DFT results

Compound; Symmetry; Case; lab value; Method; Remark; Highest zone-center phonon frequency [cm⁻¹]
Ga2AlNAs2; P3m1; -; -; PBEsol; without LO-TO splitting; 670
Sc2InN3; Immm; (001) biaxial strain, ε_∥ = +2.4%, ε_⊥ = 0; -; PBEsol; without LO-TO splitting; 521
LiTaO3; R-3c; -0.75% uniaxial strain along [1-100]; -; SevenNet-l3i5 (machine-learned potential); without LO-TO splitting; 888
TiZrS4; P3m1; -1.5% uniaxial strain along [11-20]; -; PET-MAD-S 1.6+D3(BJ) (machine-learned potential); without LO-TO splitting; 387
Cd2SSe; P3m1; +1.5% biaxial strain parallel to (0001); -; Stillinger-Weber (force field); without LO-TO splitting; 356
rock salt YbTe; -; -; zone-centre TO phonon 98 cm⁻¹ (IR); PBE; "doubtful; without LO-TO splitting"; 102
SrEu3O4; Pm-3m; -; -; MACE-MPA-0 (machine-learned potential); without LO-TO splitting; 283
GeC; P3m1; -; -; MACE-MPA-0 (machine-learned potential); without LO-TO splitting; 693
Ca2ZrTaO6; P4/mmm; -; -; PBEsol; without LO-TO splitting; 766
TiSiO4; I-4; -; -; rigid-ion Morse (force field); without LO-TO splitting; 1057
CsCl-type RuSi; Pm-3m; +2% biaxial strain in the (001) plane; -; PET-OMat-S (machine-learned potential); without LO-TO splitting; 205
Ru; -; +3% biaxial strain parallel to (10-10); -; PET-OMAD-S (machine-learned potential); without LO-TO splitting; 196
InGa2As3; Imm2; uniaxial strain ∥ [001]: +3%; -; GFN1-xTB (tight binding); without LO-TO splitting; 249
GaP; -; -; highest zone-centre phonon 367 cm⁻¹ (zinc blende, Raman spectroscopy); GFN1-xTB (tight binding); without LO-TO splitting; 300
TiMoN2; P-6m2; -; -; PBEsol; without LO-TO splitting; 605
RbF; Fm-3m; -; highest zone-centre phonon 156 cm⁻¹ (far-infrared reflection); LDA; without LO-TO splitting; 174
wurtzite SiC; -; (11-20) biaxial strain, ε_∥ = +2%, ε_⊥ = 0; unstrained SiC (3-layer polytype, F-43m): highest zone-centre phonon 795 cm⁻¹ (Raman); GFN1-xTB (tight binding); without LO-TO splitting; 661
trigonal Te; -; (0001) biaxial strain, ε_∥ = +2%, ε_⊥ = 0; unstrained Te (hexagonal (trigonal) tellurium, P3121): highest zone-centre phonon 141.1 cm⁻¹ (Raman); PBE+D4; without LO-TO splitting; 136
YFeO3; R-3c; -; -; CHGNet 0.3.0 (machine-learned potential); without LO-TO splitting; 576
SbAl2P3; P3m1; -; -; MACE-MPA-0 (machine-learned potential); without LO-TO splitting; 412
1T-TiTe2; P-3m1; -; -; vdW-DF-cx; without LO-TO splitting; 256
β-SnS; -; uniaxial strain ∥ [001]: -1.6%; -; rev-vdW-DF2; without LO-TO splitting; 233
zinc blende ZnS; F-43m; +1% biaxial strain parallel to (111); unstrained ZnS (F-43m): highest zone-centre phonon 278 cm⁻¹ (at 16 K, by Raman scattering); WC; without LO-TO splitting; 277
Mn3FeCo12; P4/mmm; -; -; PET-OMat-S (machine-learned potential); without LO-TO splitting; 292
SrHfMn2Ga10; Pmmm; -; -; MACE-MPA-0 (machine-learned potential); without LO-TO splitting; 235
CoPtNi2Si4; Pm; -; -; SevenNet-0 (machine-learned potential); without LO-TO splitting; 389
chalcopyrite AgGaS2; -; (001) biaxial strain, ε_∥ = +3%, ε_⊥ = 0; unstrained AgGaS2 (I-42d): highest zone-centre phonon 368.3 cm⁻¹ (E(TO) mode); PET-OMat-S (machine-learned potential); without LO-TO splitting; 308
cubic MoC; Fm-3m; -; -; AM05; without LO-TO splitting; 409
Bi2Te3; R-3m; +2.4% biaxial strain parallel to (0001); unstrained Bi2Te3 (R-3m): highest zone-centre phonon 134 cm⁻¹ (single crystal, 298 K, A1g Raman mode, bulk, Raman spectroscopy); MACE-MPA-0+D3(BJ) (machine-learned potential); without LO-TO splitting; 149
Mg2GeSiN4; Pc; -; -; MACE-MPA-0 (machine-learned potential); without LO-TO splitting; 839
Ge2ZrSnO6; Fm-3m; -; -; LDA; without LO-TO splitting; 893
TiSi; Cmmm; uniaxial strain ∥ [001]: -2.4%; -; PBE+rVV10L; without LO-TO splitting; 374